First-principles data

When monoclinic Al<sub>2</sub>Mg<sub>3</sub>N<sub>4</sub> (space group C2/c) (+1.5% uniaxial strain parallel to [001]) is calculated with TPSS, the computed band gap is 2.61 eV. We ran PBE+D3(BJ) on W3ReS2Se6 (space group Pm) and found that its formation enthalpy is -0.55 eV per atom. We ran PBE on orthorhombic NbSi<sub>6</sub>Ta<sub>2</sub> (space group C222) (-1.5% (001) biaxial strain) and found that its longest Nb–neighbour distance in the first coordination sphere is 2.793 angstrom and its out-of-plane strain ε<sub>⊥</sub> for the (001) orientation is 0.541 %. When tetragonal AlSb<sub>2</sub>Tl (space group P-4m2) is calculated with PBE, the B<sub>0</sub> is 38 GPa. We ran PBE+U on rhombohedral CoO<sub>8</sub>SrV<sub>3</sub> (space group R-3m) and found that its computed E<sub>g</sub> sampled on the k-grid (possibly larger than the full-zone gap, set to 0 when less than 0.1 eV) is 1.43 eV. When orthorhombic LiSScTe (space group Pmm2) (-3% (001) biaxial strain) is calculated with PET-OMat-S (machine-learned potential), the lowest zone-center optical phonon frequency (negative if imaginary) is 91.16 cm-1. When monoclinic PdPt<sub>3</sub>Si<sub>4</sub> (space group Pm) (-0.75% uniaxial strain parallel to [100]) is calculated with PBEsol, the volume per atom is 14.8 A^3/atom. We ran GLLB-SC on a two-dimensional (2D) nanosheet of BrGeI and found that its computed band gap is 3.67 eV. When orthorhombic AgCu<sub>2</sub>Rh (space group Pmm2) is calculated with PBEsol, the density of states N(E) averaged over approximately E<sub>F</sub> ± 0.2 eV is 0.755 states/eV per atom and the average band velocity magnitude at E<sub>F</sub> is 3.736 10⁵ m/s. When rhombohedral AsBrNNa (space group R3m) is calculated with r2SCAN, the electron band mass is 0.52 m_0. We ran r2SCAN on cubic KMgNbO<sub>6</sub>W (space group F-43m) and found that its formation enthalpy is -2.37 eV per atom. When orthorhombic Mo<sub>3</sub>S<sub>8</sub>Zr (space group Pmm2) (-1.2% (010) biaxial strain) is calculated with GFN1-xTB (tight binding) (remark: doubtful: it relaxed to a cell whose proportions differ from the given one's by over 8%), the energy difference ΔE with respect to the unstrained lattice is 2.980 meV/atom and the mean in-plane stress σ<sub>∥</sub> (positive = tensile) is -2.181 GPa. When TiAl2 (space group Cmmm) (+2.25% uniaxial strain along [001], other dimensions held) is calculated with PET-OMat-S (machine-learned potential), the lowest zone-center optical phonon frequency (negative if imaginary) is 190.6 cm-1. We ran HSE06@PBE on a two-dimensional (2D) nanosheet of antimony triiodide (SbI<sub>3</sub>) and found that its ionization energy is 6.57 eV. We ran PBEsol on cubic sodium hexafluoroscandate (Na<sub>3</sub>ScF<sub>6</sub>) (space group Fm-3m) and found that its volume per atom is 14.5 A^3/atom. As measured, Na3ScF6 (P21/c) has a volume of 13.20 Å³/atom (diffraction). When orthorhombic tin selenide (space group Pnma) (+1.2% (100) biaxial strain) is calculated with PBE0@PBE (remark: doubtful: the step to a band edge, which was taken from another method's bands, may not hold here), the computed band gap is 1.67 eV. In experiments on unstrained SnSe (orthorhombic (GeS-type, Pnma)), the band gap is 0.89 eV (single crystal, 300 K, optical absorption).